Calculated properties

r²SCAN gives RuPSe (space group P2_1/c) (biaxially strained by +1.5% in the (001) plane) a volume of 17 Å³ per atom.
r²SCAN predicts that RhAsSe (space group P213) (+1.5% biaxial strain in the (111) plane, other dimensions held) has an energy relative to the unstrained cell of 8.072 meV/atom and a mean in-plane stress, positive in tension of 4.661 GPa.
LDA predicts that TaRu (space group P4/nmm) has a volume of 15 Å³ per atom. As measured, TaRu (P4/mmm) has a volume of 15.96 Å³/atom (diffraction).
PBEsol predicts that MgFeO2 (space group P4/mmm) has a formation energy of -1.8 eV per atom.